Simulation summary

Calculations on β-gallium nitride with GFN1-xTB (tight binding) (remark: without LO-TO splitting) yield a highest-frequency Γ mode without LO–TO splitting of 409 cm-1. In experiments on it, the highest zone-centre phonon is 552 cm⁻¹. With HSE06@PBE, we obtain for NbTaNa2O6 (space group R3) a theoretical smallest direct gap of 4.704 eV. With PBEsol, we obtain for FeNi2 (space group Cmcm) a net magnetic moment μ of 1.30 μB/atom. When FeNi2 (alloy, Fm-3m) is measured, the saturation moment per atom is 1.444 μB (2 K, SQUID). Calculations on GeSi2O6 (space group C222) with PET-OMAD-S (machine-learned potential) yield a V/N of 14.7 Å³/atom. Calculations on GaFeAg2F7 (space group Imma) with PBE+U yield a V/N of 14.2 Å³/atom. Calculations on Na2SnHfO4 (space group Cm) with vdW-DF-cx yield a V/N of 15.7 Å³/atom. With PBEsol, we obtain for MnFeNiO4 (space group Imma) (+0.8% uniaxial strain along [100]) a net magnetic moment μ of 0.14 μB/atom. Calculations on Ga5AlP5As (space group Cm) (at 1.5 GPa) with r2SCAN+rVV10 yield a mh* (harmonic average over directions) of 0.255 m_0. With PET-OMAD-S (machine-learned potential), we obtain for CuPt-type AlInP2 a V/N of 22.8 Å³/atom. Calculations on SiGeO4 (space group Cmmm) with SevenNet-0 (machine-learned potential) (remark: without LO-TO splitting) yield a highest-frequency Γ mode without LO–TO splitting of 868 cm-1. Calculations on B4NPSb2 (space group R3m) with PBEsol yield a V/N of 13.4 Å³/atom. Calculations on cubic magnesium germanide with CHGNet 0.3.0 (machine-learned potential) yield a bulk modulus B of 64 GPa. Measurements on it find a bulk modulus of 54.6 GPa (single crystal, from measured single-crystal elastic constants). Calculations on CuCo (space group P-6m2) (+0.8% uniaxial strain along [11-20]) with PBEsol yield a cell length a of 2.455 Å, a c-axis lattice parameter of 4.157 Å, a ρ_calc of 9.319 g/cm³, a mean nearest-neighbor separation of 2.455 Å, a shortest center-to-vertex distance in the Co coordination polyhedron of 2.455 Å and a d_max from Co to its first coordination shell of 2.523 Å. Calculations on SnPtAgLi (space group F-43m) with PBEsol+SOC yield a density of states N(E) averaged over approximately EF ± 0.2 eV of 0.316 states/eV per atom and an average Fermi velocity of 10.02 10⁵ m/s. Calculations on PbSnCTe (space group R3m) (+1% uniaxial strain along [11-20]) with rev-vdW-DF2 yield a density of states N(E) averaged over approximately EF ± 0.2 eV of 0.334 states/eV per atom and an applied uniaxial stress (σ > 0 for tension) of 0.546 GPa. Calculations on lead titanate (space group Pm-3m) (on the lattice of PbZrO3) with PET-OMAD-S (machine-learned potential) yield a longitudinal wave velocity of the polycrystalline aggregate of 4.722 km s⁻¹, a transverse sound velocity vt of the polycrystalline aggregate of 2.758 km s⁻¹ and an elastic-constant Debye temperature TD of 376.1 K. When unstrained PbTiO3 (P4mm) is measured, the Debye temperature is 337 K (polycrystal, calorimetric, specific heat). Calculations on PdRuSi4 (space group R-3m) (-0.5% biaxial strain in the (0001) plane) with PBE yield a cell length a of 3.874 Å, a c-axis lattice parameter of 43.23 Å, a ρ_calc of 5.672 g/cm³, a mean nearest-neighbor separation of 2.453 Å, a shortest center-to-vertex distance in the Si coordination polyhedron of 2.403 Å and a d_max from Si to its first coordination shell of 2.672 Å. With PBE, we obtain for MoGe2 (space group Pnma) (+3% uniaxial strain along [001]) a density of states N(E) averaged over approximately EF ± 0.4 eV of 0.173 states/eV per atom, a strain energy of 12.00 meV atom⁻¹ and an applied uniaxial stress (σ > 0 for tension) of 7.833 GPa. Calculations on Al2B3N4P (space group Cm) with LDA (remark: doubtful: it includes the strain energy of another functional's geometry) yield a heat of formation of -0.86 eV atom⁻¹. With GW (G0W0@PBE), we obtain for rutile SnO2 (space group P42/mnm) (+3% biaxial strain in the (001) plane) a theoretical energy band gap of 2.15 eV. Experimentally, unstrained SnO2 (P42/mnm) has a band gap of 3.54 eV. With non-SCC DFTB (tight binding), we obtain for wurtzite silicon carbide (+0.75% biaxial strain in the (0001) plane) (remark: without LO-TO splitting) a highest-frequency Γ mode without LO–TO splitting of 768 cm-1. In the lab, unstrained SiC (3-layer polytype, F-43m) shows a highest zone-centre phonon of 795 cm⁻¹ (Raman). With PBE, we obtain for Au3CuSn4 (space group C2/m) (-3% biaxial strain in the (001) plane) a d_max from Cu to its first coordination shell of 2.940 Å and a strain perpendicular to the (001) plane of 3.942 %. With optB88-vdW, we obtain for Zn4RbAs3 (space group P4/mmm) a GH of 18.16 GPa, a Hill-averaged Young's modulus of 45.92 GPa, a C11 of 80.34 GPa, a C12 of 17.40 GPa, a C13 of 17.00 GPa and a C33 of 41.97 GPa. With HSE06, we obtain for ZnAg2SiSe4 (space group C2) (I-4 order) a theoretical energy band gap of 1.84 eV.